Calculated properties

1. CsThCuPo3 (Cmcm), neutral Cu vacancy, Cu-rich: r2SCAN+rVV10 formation enthalpy 0.59 eV
2. (130) CaSc2O3F surface (Cmcm): GGA-PBEsol workfunction 2.39 eV
3. KGdHfO4 (Cmcm): HSE theoretical band gap Eg 5.33 eV
4. MgCd2BeTe4 (I-4): GGA-PBEsol D_calc 5.25 g/cm3, energy above the convex hull of competing phases 24 meV per atom
5. (001) RaLaYSnOS surface (P4/nmm): r2SCAN+rVV10 E_surf 0.37 J/m^2
6. BiScO3 (C2/c): HSE06 with spin-orbit coupling Eg,dir − Eg (HSE06+SOC) 0.16 eV, decrease in the HSE06 bandgap on including SOC 0.27 eV
7. (110) niobium dioxide bromide surface (P4/n): r²SCAN E_surf 0.16 J/m^2
8. MnIrGa (P63/mmc), (10-13) surface: r²SCAN workfunction 4.11 eV
9. Hf3Cd4B4 (R-3m): r²SCAN D_calc 10.32 g/cm3, energy above the convex hull of competing phases 0 meV per atom, cohesion energy 5.00 eV/atom, DOS at the Fermi level 0.27 per eV per atom
10. Ta5Ru14Sn9 (I4/mmm): r²SCAN (remark: the magnetic order is undecided) max. atomic moment 0.26 μ_B, spontaneous magnetization 0.00 T, absolute DOS spin polarization at EF 0.00 %, energy of the lowest non-ferromagnetic order relative to the ferromagnetic state -3 meV per magnetic atom
11. Rb3Ag2H4I4F5 (P-42m): r²SCAN E_f -1.56 eV/atom
12. NaBeB3O6 (C2221): r²SCAN average surface energy of the equilibrium crystal shape 0.49 J/m^2, flatness of the equilibrium crystal habit 1.05, elongation of the Wulff shape 1.05, Wadell sphericity of the Wulff polyhedron 0.92, formation energy E_f of 5 nm NPs -2.518 eV/atom
13. (010) BiGaSe3 surface (Ama2): r2SCAN+rVV10 ionization energy 6.04 eV
14. CaY4Si3O13 (P-3): r2SCAN+rVV10 net magnetization 0.00 μB/atom
15. Ag16PdTa14WO48 (R-3): r2SCANh E_f -2.09 eV/atom
16. B2 CoGa: r²SCAN incompressibility 186 GPa
17. BaCuAl (P213): r²SCAN net magnetization 0.00 μB/atom
18. ordered K0.5Na0.5AcN2H2 (Cm): r²SCAN E_f -0.74 eV/atom
19. Yb3IrC4 (C2/m): r2SCAN+rVV10 E_f -0.40 eV/atom
20. Sc4Te4Se (C2/m): r2SCAN+rVV10 theoretical band gap Eg 0.00 eV
21. Ca6AlP5 (P63/mcm): r²SCAN theoretical band gap Eg 1.10 eV
22. Cs2BaO2 (R-3m), (0001) surface: band alignment in G0W0 (on r2SCAN's bands) E_vac − E_VBM at the G0W0 level 2.51 eV, electron affinity χ of the lowest-energy surface from G_0W_0 -0.12 eV
23. RbHf12B16Bi7 (P3m1): r2SCAN+rVV10 incompressibility 58 GPa
24. NbPt3 (Pmmn): r²SCAN E_f -0.72 eV/atom
25. (001) Nb2Fe2CoSi surface (Cmcm): r²SCAN E_surf 2.59 J/m^2
26. LuB2C2 (Pbam): r²SCAN D_calc 7.38 g/cm3, energy above the convex hull of competing phases -11 meV per atom, cohesion energy 6.90 eV/atom, DOS at the Fermi level 0.16 per eV per atom
27. ScAl2N3 (Immm): HSE theoretical band gap Eg 2.58 eV
28. Si3N4 (P6/m): r²SCAN E_f -1.17 eV/atom; vs experiment: Si3N4 (β, P63): formation enthalpy -852 kJ/mol
29. TaPt5Zn (P4/mmm): GGA-PBEsol E_f -0.57 eV/atom
30. tetragonal molybdenum monoboride: r²SCAN incompressibility 326 GPa; vs experiment: bulk modulus 311 GPa (powder, angle-dispersive X-ray diffraction in a diamond anvil cell)
31. Au2Ti4N3 (R-3m), no spin: r²SCAN D_calc 9.56 g/cm3, cohesion energy 5.85 eV/atom, DOS at the Fermi level 0.537 per eV per atom
32. Sr2AlNbO6 (Fm-3m): HSE theoretical lowest direct bandgap 4.52 eV